First-principles data

HSE06 hybrid DFT predicts that Mg2Cd2Se3Te in R3m has a unit cell dimension a of 4.358 Å, a c of 42.67 Å, a ρ_calc of 4.529 g/cc, a mean distance to the closest neighbouring atom of 2.640 Å and a shortest interatomic contact of 2.581 Å.
HSE06 hybrid DFT gives a (100) film of LaPdAuGe2 (about 9 Å thick (on the ordered crystal's own axes), with Cu for the outermost Au) a calculated bandgap energy of 0.0 eV.
DFT (PBEsol) gives In₅CN₄ in I4/m an atomic volume of 13 Å3/atom.
DFT (PBEsol) gives the (11-20) surface of SrPtWO6 in P312 (7.9 Å film) (remark: doubtful: a missing or small moment may come from starting with too little spin, or none) a work function φ of 5.9 eV.
PET-MAD-S 1.6 (machine-learned potential) gives a neutral barium-on-potassium antisite in KBaHgSb in F4̄3m (pure-element reservoirs, 32-atom supercell) an energy of formation of -1.1 eV.
r2SCAN meta-GGA predicts that Ba6Au2Al in Fmmm has a D(E) averaged from about 0.4 eV below to about 0.4 eV above EF of 0.850 states/eV per atom.
HSE06 hybrid DFT gives the (110) surface of HfRuCoAl in F-43m (6.5 Å film) (remark: doubtful: it includes the strain energy of another functional's geometry) a surface energy σ of 2.7 J m-2.
r2SCAN+rVV10 predicts that Fe2Co2Ni in I4mm has a net magnetization of 2.0 Bohr magnetons per atom.
r2SCAN meta-GGA predicts that Ga5AlN4As2 in Cm has a unit cell dimension a of 12.85 Å, a b lattice parameter of 3.439 Å and a c of 8.156 Å.
HSE06 hybrid DFT gives the (010) surface of Li3OsO4 in C2/m (7.2 Å film) (remark: not the ground state; doubtful: it includes the strain energy of another functional's geometry) a surface energy σ of 1.0 J m-2.
HSE06 hybrid DFT gives InGa₂P₂As in Imm2 a Hill shear modulus of 44.69 GPa, a Young's modulus (Voigt–Reuss–Hill average) of 112.0 GPa, a Hill-averaged Poisson ratio of 0.253, a vL (polycrystal) of 5.349 km s⁻¹, a transverse elastic wave velocity in the polycrystal of 3.075 km s⁻¹ and an elastic-constant Debye temperature TD of 358.1 K.
DFT (PBEsol) gives a (001) thin film of NbRhPt₃ (approximately 8 Å in thickness, {110}-oriented with respect to the parent tetragonal axes) a unit cell dimension a of 3.897 Å, a b lattice parameter of 19.90 Å, a mean distance to the closest neighbouring atom of 2.636 Å and a separation of the outermost nuclei along the surface normal of 5.712 Å.
HSE06 hybrid DFT gives Y3Cu2 in Cmmm a calculated bandgap energy of 0.0 eV.
r2SCAN meta-GGA predicts that lutetium replacing lanthanum (15-fold site) in La₃Cu in Pnma (1 out of 24) has a unit cell dimension a of 7.144 Å, a b lattice parameter of 10.43 Å, a c of 6.702 Å, a mean dopant-site bond length (CN = 2) of 2.861 Å and a change in cell volume per atom of -0.927 %.
vdW-DF3-opt2 predicts that fluorite calcium difluoride has a calculated smallest valence-to-conduction band gap at the same k-point of 7.325 eV. Experimentally, CaF2 (Fm-3m) has a smallest direct gap of 12.1 eV (far-UV reflectance).
rVV10 predicts that selenium replacing mercury in cinnabar-type mercury monoxide (1 out of 12) has a substitutional energy of 0.8 eV.
DFT-LDA predicts that a (100)-oriented surface of zircon-type ytterbium vanadate (thickness t = 3.5 Å) has a calculated bandgap energy of 0.0 eV. Experiment gives bulk YbVO4 (I41/amd) a band gap of 3.79 eV (optical absorption).
HSE06+D3(BJ) predicts that a sheet of Mo3S2Se4 in Cm (2 layers) (remark: doubtful) has an electron affinity χ of 3.7 eV.
DFT (PBEsol) predicts that the (100) surface of ScBiSe3 in P21/m (13.0 Å film) has a calculated smallest valence-to-conduction band gap at the same k-point of 0.911 eV.
MACE-MPA-0 (machine-learned potential) gives MoPd2 in Cmcm an atomic volume of 15 Å3/atom.
HSE06 hybrid DFT gives cesium hexachloroselenate(IV) in Fm3̄m a unit cell dimension a of 10.56 Å, a ρ_calc of 3.141 g/cc, a mean distance to the closest neighbouring atom of 2.702 Å and a shortest interatomic contact of 2.405 Å. When it is measured, a = 10.28 Å (K2PtCl6 type (J1_1)).
PET-OMAD-S (machine-learned potential) gives CdSbSe2I in C2/m a formation energy per atom of -0.4 eV per atom.
HSE06 hybrid DFT gives a (010)-oriented surface of MgZrNi₂ in Amm2 (thickness t = 10.1 Å) (remark: doubtful: it includes the strain energy of another functional's geometry) a surface energy σ of 1.7 J m-2.
B3LYP gives a neutral vacancy on the potassium sublattice (site 1 of 2) in K₂CdPbO₄ in P2/m (cell size N_atoms = 32) a calculated largest Eg near the Fermi energy of 1.281 eV, a calculated E_LUMO − E_HOMO of 0.795 eV, a net spin magnetic moment per cell of 1 μB and a maximum atom-resolved spin moment of 0.199 μB.
DFT (PBEsol) gives a (101)-oriented surface of Ti₄CoBi₂ in I4/mcm (thickness t = 4.4 Å) a mean distance to the closest neighbouring atom of 2.443 Å, a film thickness measured between the outermost atomic centers of 3.872 Å and a shortest interatomic contact of 2.208 Å.
HSE06 hybrid DFT gives Cs2TiF6 in Fm-3m a calculated smallest valence-to-conduction band gap at the same k-point of 7.435 eV.
DFT (PBEsol) predicts that a (101)-oriented surface of TaPd₅Al₄ in P4/mmm (thickness t = 5.8 Å) has a work function φ of 4.3 eV.
DFT (PBEsol) gives neutral interstitial bromine in Cs₂SrMnBr₆ in P3̄m1 (cell size N_atoms = 30) a calculated largest Eg near the Fermi energy of 0.809 eV and a calculated E_LUMO − E_HOMO of 0.000 eV.
PET-MAD-S 1.6 (machine-learned potential) predicts that Hf₃TiV₆Mo₄ in Cm has a Hill shear modulus of 31.80 GPa, a Young's modulus (Voigt–Reuss–Hill average) of 89.18 GPa, a highest phonon frequency at q = 0 for the cell used in the calculation of 254.3 cm⁻¹, an energy of mixing ΔE_mix (reference states: Ti₂V₃Mo₂ and Hf₂V₃Mo₂, both in space group R3̄m) of 3.078 meV/atom, a Hill-averaged Poisson ratio of 0.402 and a vL (polycrystal) of 4.531 km s⁻¹.
HSE06 hybrid DFT predicts that a (010)-oriented surface of MgCdTe₂ in Cm (thickness t = 4.6 Å) has a mean distance to the closest neighbouring atom of 2.735 Å, a film thickness measured between the outermost atomic centers of 2.813 Å and a shortest interatomic contact of 2.716 Å.
SCAN+rVV10 predicts that a neutral vacancy on the sulfur sublattice (site 3 of 4) in Nb₂WVS₈ in Pmm2 (cell size N_atoms = 24) has a D(E) averaged from about 0.4 eV below to about 0.4 eV above EF of 0.540 states/eV per atom.
HSE06 hybrid DFT gives Si₂Ge₃C₃ in Cm a calculated bandgap energy of 1.2 eV.